InAlSc4N6 (space group C2/m, #12) by DFT (LDA) => calculated minimum direct band gap 1.558 eV
HgSO4 (space group Pmn21, #31), 2D sheet, 1 ML by HSE06@PBE => calculated minimum direct band gap 4.249 eV
MoO3-II (space group P21/m, #11), 2D sheet, 1 ML by optB88-vdW => calculated minimum direct band gap 2.382 eV; vs observed: MoO3 (orthorhombic alpha-MoO3, Pnma): smallest direct gap 3.2 eV (nanostructure, diffuse reflectance spectroscopy)
BiAgPCl (space group R3m, #160), 2D sheet, 1 ML by HSE06@PBE => calculated minimum direct band gap 1.815 eV
Na2S (space group Pnma), (001) surface, 8.3 Å film by HSE06@PBE => calculated minimum direct band gap 2.829 eV
BeCl2 (space group P-3m1) by optB88-vdW => calculated minimum direct band gap 6.301 eV
Al2O3 (space group R3m, #160) by hybrid DFT (HSE06) => calculated minimum direct band gap 6.102 eV; vs observed: Al2O3 (α, R-3c): band gap 8.8 eV (300 K)
PbF2 (space group Fm-3m), (111) surface, 6.9 Å film by hybrid DFT (HSE06) => calculated minimum direct band gap 6.008 eV; vs observed: bulk PbF2 (cubic, Fm-3m): band gap 5.0 eV
BiNaS2 (11-20) (space group R-3m, #166), slab thickness = 4.0 Å by HSE06@PBE => calculated minimum direct band gap 3.351 eV; vs observed: BiNaS2 (alloy, Fm-3m): band gap 1.4 eV (nanostructure, optical absorption)
Li2O (space group Fm-3m), (110) surface, 4.9 Å film by PBE+D3(BJ) => calculated minimum direct band gap 3.365 eV
Ga2AlSb3 (space group Imm2), (100) surface, 4.4 Å film by HSE06@PBE => calculated minimum direct band gap 1.919 eV
BAs (space group P63/mmc, #194), 2D sheet, 2-layer by LDA (VWN) => calculated minimum direct band gap 0.315 eV; vs observed: bulk BAs (zinc blende, F-43m): smallest direct gap 4.12 eV (300 K, spectroscopic ellipsometry)